Computed values

cubic cesium hexabromostannate, neutral Sn vacancy (VSn), 36-atom supercell, elemental reference states by DFT (PBE) (remark: doubtful: it includes the strain energy of another functional's geometry) => formation energy E_f 6.04 eV
MoSi4C5 in P3m1, trigonal, neutral C vacancy (VC) (site 5 of 5), periodic cell with 40 atoms by LAK (remark: doubtful: the average over energy may be far from the value at the Fermi level itself, and can even change the other way) => N(E) within ~0.4 eV of E_F 0.229 states/eV per atom
matlockite-type samarium oxychloride, neutral O vacancy (VO), periodic cell with 24 atoms by DFT (PBEsol) => M_tot per cell 42 μ_B, maximum spin magnetic moment on a single atom 5.080 μ_B
molybdenum mononitride (MoN) in P63/mmc, hexagonal by LAK => N(E) within ~0.4 eV of E_F 0.384 states/eV per atom
CrB-type scandium monosilicide(001) slab in Cmcm, orthorhombic, 5.5-Å-thick slab by DFT (PBE) => N(E) within ~0.2 eV of E_F 1.063 states/eV per atom
CuNiAl2 in P4/mmm, tetragonal by DFT (LDA) => atomic volume 11.8 Å3/atom
BeMg2S2Se in P3m1, neutral Mg-on-Be antisite, 24-atom cell by HSE03 => calculated largest energy gap near the Fermi level 3.363 eV, calculated electronic gap between occupied and empty levels 3.363 eV
TaVC2 in Pmm2, orthorhombic by DFT (PBE) => total magnetic moment per atom 0.28 Bohr magnetons per atom
nickel monosilicide (NiSi) in Pmmn, orthorhombic by DFT (PBEsol) => lattice constant a 2.962 Å, cell length b 3.257 Å, unit cell dimension c 4.682 Å, calculated density 6.380 g/cc, mean NN distance 2.338 Å, shortest nearest-neighbor distance 2.338 Å [lab value: a = 3.021 Å (synchrotron powder XRD, on the paper's own axes); NiSi (Pnma): density = 5.99 g/cm³]
Cd4ZnSe5 in Cm, monoclinic by DFT (PBEsol) => hole eff. mass (directional harmonic avg.) 0.174 m_0
MoSeTe in P-3m1, trigonal, two-dimensional structure, 4-layer by PBE+D3(BJ) => conduction band minimum below the vacuum level 4.43 eV
IrSi2(111) slab in Fm-3m, cubic, 9.8-Å-thick slab by DFT (LDA) => calculated bandgap energy 0.00 eV
Ag3Cd in P63/mmc, hexagonal by DFT (PBE) => calculated bandgap energy 0.00 eV
SnGeO4 in P-3m1, neutral Ge vacancy, 24-atom cell, from the pure elements by DFT (LDA) (remark: doubtful: it includes the strain energy of another functional's geometry) => formation energy E_f 9.98 eV
Zr2Ir(101) slab in I4/mcm, tetragonal, 6.4-Å-thick slab by DFT (PBEsol) => work function φ 3.91 eV
KO3Cl phase II(11-20) slab, 17.1-Å-thick slab by HSE06@PBE => conduction band minimum below the vacuum level 0.76 eV